Task: estimate the r2SCAN+U result for the Y₂CuFeO₆(113̄) surface (P2₁/c, No. 14) (O-terminated, with 3 O beneath, from the bulk band edges).
Answer: ionization potential 6.08 eV

Q: What does DFT-HSE06 give for the Sb₂Se₃(112̄) surface (P2₁/c, No. 14) (Se-terminated, with Se (out of SbSe), a half-occupied layer of Se, Sb (out of SbSe) and Sb beneath, from the bulk band edges)?
A: The ionization potential is 5.95 eV.
As measured, Sb2Se3 (orthorhombic, Pbnm setting, Pnma) has an ionisation energy of 5.13 eV ((100) face, XPS valence band edge and secondary electron cut-off).